compound & symmetry & case & theory & remark & result & experimental value \\
\hline
trigonal BaCa$_2$Sb$_2$ & No. 164 & lattice fixed to that of BaCa$_2$Bi$_2$ & PET-OMat-S (machine-learned potential) & - & B$_0$ 24 GPa & - \\
WTiSi2 & Pmc21 & -2% uniaxial strain along [001] & GGA-PBEsol & - & average DOS within approximately ±0.2 eV of the Fermi level 0.677 states/eV per atom; E$_{strain}$ 3.363 meV per atom; stress along the uniaxial loading direction (positive for tension) -3.807 GPa & - \\
rhombohedral ordered AlP$_{0.5}$As$_{0.5}$ & No. 160 & P = 6 GPa & revPBE+D3(BJ) & - & volume per atom 20 Å^3/atom & - \\
hexagonal TiMoAlC & No. 187 & - & PET-OMAD-S (machine-learned potential) & without LO-TO splitting & top zone-centre optical mode 680 cm^-1 & - \\
MgBeSe2 & R-3m & - & vdW-DF-cx & doubtful: the cell isn't fully relaxed & directional harmonic mean hole mass ⟨1/m$_h$*⟩⁻¹ 0.427 mₑ; modulus of rigidity (Hill average) 75.30 GPa; VRH Young's modulus 186.9 GPa; elastic constant C$_{11}$ 232.8 GPa; elastic constant C$_{12}$ 64.65 GPa & - \\
trigonal ordered Ge$_{0.75}$Si$_{0.25}$ & No. 156 & -1.5% [0001] uniaxial strain, lateral dimensions fixed & GFN1-xTB (tight binding) & - & softest optical mode frequency at q = 0 (negative if unstable) 51.28 cm^-1 & - \\
monoclinic Zr$_2$Nb$_3$C$_2$N$_3$ & No. 8 & [100] axis strained uniaxially by +3% & GGA-PBEsol & - & maximum distance from C to its first-shell neighbors 2.287 Å; avg. transverse strain ε$_T$ -0.823 % & - \\
BiSbSe$_3$ & - & atomically thin sheet & r2SCAN+D4 & - & theoretical bandgap 0.9 eV & - \\
monoclinic ordered In$_{0.25}$Ga$_{0.25}$Al$_{0.5}$N & No. 8 & biaxial ε$_∥$ = +2%, (001) plane & HSE06@PBE & - & theoretical bandgap 2.8 eV & - \\
NaMnF3 & Pm-3m & - & MACE-MPA-0 (machine-learned potential) & - & elastic-constant Debye temperature T$_D$ 397.4 K & - \\
cubic CaCl$_2$ & No. 225 & - & RPBE & - & directional harmonic mean hole mass ⟨1/m$_h$*⟩⁻¹ 1.062 mₑ & - \\
cubic YH$_3$ & No. 225 & biaxial ε$_∥$ = +2.4%, (001) plane & GGA-PBEsol & - & crystal density 4.553 g/cm^3; average nearest-neighbour interatomic distance 2.218 Å; shortest H–neighbor distance in the first coordination shell 2.218 Å; maximum distance from H to its first-shell neighbors 2.218 Å; relative change in the (001) interplanar spacing -3.633 % & unstrained YH3 (hexagonal close-packed): density 3.946 g/cm³ (X-ray density) \\
cubic Cs$_3$Sb & No. 225 & P = 2 GPa & r2SCAN+D3(BJ)-ATM & without LO-TO splitting & top zone-centre optical mode 92 cm^-1 & - \\
α-cristobalite SiO2 & P41212 & - & GGA-PBE & - & softest optical mode frequency at q = 0 (negative if unstable) 33.90 cm^-1 & - \\
tetragonal VS$_2$ & No. 136 & - & GGA-PBEsol & - & volume per atom 17 Å^3/atom & - \\
orthorhombic ordered In$_{0.25}$Ga$_{0.75}$Sb & No. 25 & +5.4% [001]/[100] shear strain & GGA-PBE & - & theoretical bandgap 0.0 eV & unstrained In0.25Ga0.75Sb (alloy, F-43m): band gap 0.5 eV (polycrystal, 300 K, electrical and optical) \\
orthorhombic TaTiW$_2$ & No. 47 & - & rSCAN & - & average DOS within approximately ±0.2 eV of the Fermi level 1.195 states/eV per atom; mean magnitude of the group velocity on the Fermi surface 4.584 10⁵ m/s & - \\
hexagonal YNi$_4$Al & No. 187 & - & SevenNet-0 (machine-learned potential) & - & volume per atom 14 Å^3/atom & - \\
Zn3S2Se & P-3m1 & - & r²SCAN & - & average DOS within approximately ±0.2 eV of the Fermi level 0.120 states/eV per atom & - \\
rhombohedral K$_4$CdP$_2$ & No. 166 & [0001] axis strained uniaxially by +3% & MACE-MPA-0 (machine-learned potential) & - & E$_{strain}$ 3.779 meV per atom; stress along the uniaxial loading direction (positive for tension) 1.083 GPa & - \\
marcasite-type RuTe$_2$ & No. 58 & - & GGA-PBEsol & - & a-axis lattice constant 5.266 Å; b-axis lattice constant 6.382 Å; c 4.016 Å; crystal density 8.766 g/cm^3; average nearest-neighbour interatomic distance 2.611 Å & a = 5.292, b = 6.404, c = 4.012 Å (on the paper's own axes); RuTe2 (pyrite, Pa-3): density 9.066 g/cm³ \\
monoclinic ordered Hf$_{0.5}$Zr$_{0.5}$S$_2$ & No. 7 & lattice fixed to that of HfTiS$_4$ & SCAN & - & theoretical minimum vertical band gap 1.222 eV & - \\
Li3NiIrO5 & P-1 & - & r²SCAN & - & net magnetic moment μ 0.0 μB per atom & - \\
trigonal HfZrVN$_3$ & No. 156 & - & PET-MAD-S 1.6 (machine-learned potential) & - & B$_0$ 232 GPa & - \\
Zr2InSe3 & P-3m1 & - & GGA-PBE & - & average DOS within approximately ±0.2 eV of the Fermi level 0.591 states/eV per atom & - \\
orthorhombic TiCoCuAl & No. 47 & - & MACE-MPA-0 (machine-learned potential) & without LO-TO splitting & top zone-centre optical mode 336 cm^-1 & - \\
2H-WSe$_2$ & - & biaxial ε$_∥$ = +2%, (0001) plane & rev-vdW-DF2 & without LO-TO splitting & top zone-centre optical mode 294 cm^-1 & unstrained WSe2 (P63/mmc): highest zone-centre phonon 310 cm⁻¹ (resonant Raman scattering) \\
CdPb$_5$O$_6$ & - & atomically thin sheet, uniaxial strain ε$_{yy}$ = -0.5%, y in-plane and ⊥ shortest lattice vector & revPBE & - & ionisation energy 4.2 eV & - \\
double perovskite Cs$_2$AgInF$_6$ & - & [001] axis strained uniaxially by -1.5% & GGA-PBE & - & effective mass of electrons 0.44 mₑ & - \\
hexagonal ordered Pt$_2$Si$_{0.5}$Ge$_{0.5}$ & No. 187 & - & rVV10 & - & average DOS within approximately ±0.2 eV of the Fermi level 0.448 states/eV per atom & - \\
Nb2MoVO8 & Cmm2 & - & GGA-PBEsol & not the ground state & average DOS within approximately ±0.4 eV of the Fermi level 0.413 states/eV per atom; spin polarisation in the vicinity of the Fermi level 13.52 %; maximum atom-resolved spin moment 1.108 Bohr magnetons & - \\
Cu3Au-type HfRh$_3$ & - & - & LDA & - & average DOS within approximately ±0.2 eV of the Fermi level 0.903 states/eV per atom; mean magnitude of the group velocity on the Fermi surface 4.242 10⁵ m/s & - \\